DFT results

CdSnGe2O4 (Cm) by rev-vdW-DF2 => energy of formation -1.20 eV/atom
Sn5C3Ge2 (#160) by GGA-PBE => volume 21.4 Å³/atom
rock-salt ZnO (Fm-3m) by r2SCAN+D3(BJ) => volume 9.6 Å³/atom; vs experiment: ZnO (P63mc): volume 11.90 Å³/atom (293 K, diffraction)
AlF3 (Pm-3m) by GGA-PBE => Poisson's ratio (Hill average) 0.244, longitudinal speed of sound in a polycrystal 8.800 km/s, transverse speed of sound in a polycrystal 5.120 km/s, elastic Debye temperature 735.8 K